## monoclinic ordered In0.25Al0.5Ga0.25As0.75Sb0.25 (space group Cm), Cm order with 54% unlike pairs
DFT-r2SCAN results
calculated Eg: 1.0 eV

## Ba2MnFeO6 (space group P4/mmm)
revPBE results
calculated Eg: 0.0 eV

## cubic perovskite BaTiO3
GW (G0W0 from PBE) results
calculated Eg: 3.0 eV
measured: band gap 3.41 eV (thermal gap from high-temperature equilibrium conductivity (above 600 C), conductivity minimum vs PO2)

## trigonal SnPtS2Se2 (space group P3m1), +1.12% shear strain between [11-20] and [0001]
DFT-HSE06 results
calculated Eg: 0.5 eV

## Sn2Ge3Si3 (space group Cm), +1.6% uniaxial strain along [001]
DFT (LDA) results
calculated Eg: 0.0 eV

## tetragonal RbGaCuAs2 (space group P-4m2)
PW91 results
calculated Eg: 0.0 eV

## 4H-SiC, +3.6% biaxial strain in the (0001) plane
GW (G0W0 from PBE) results
calculated Eg: 2.7 eV
measured: unstrained SiC (4H, P63mc): band gap 3.2 eV (indirect)

## tetragonal WP (space group I41md), +1% uniaxial strain along [100]
DFT-PBE results
calculated Eg: 0.0 eV
measured: unstrained WP (Pnma): band gap 0 eV (a metal, no gap)

## NaCl-type SrO
B3LYP results
calculated Eg: 5.3 eV
measured: band gap 5.9 eV (rock-salt)

## Ba2CdGe2O7 (space group P-421m)
PBE0@PBE results
calculated Eg: 5.4 eV

## tetragonal YCd4BiO4 (space group P4/mmm)
DFT-PBE results
calculated Eg: 0.0 eV

## SnGeO4 (space group Cmmm), +1.2% uniaxial strain along [010]
GW (G0W0 from PBE) results
calculated Eg: 2.6 eV

## orthorhombic ordered Sn0.25Si0.75O2 (space group Fmm2), on the lattice of GeSi3O8
HSE06@PBE results
calculated Eg: 5.4 eV

## CdNi2Br6, sheet
DFT-HSE06 results
calculated Eg: 3.5 eV

## tetragonal KNiPS4 (space group P42/mnm), +2% biaxial strain in the (001) plane
HSEsol results
calculated Eg: 2.8 eV

## tetragonal ordered Hf0.5Zr0.5SiO4 (space group I-4m2)
HSE06@PBE results
calculated Eg: 7.0 eV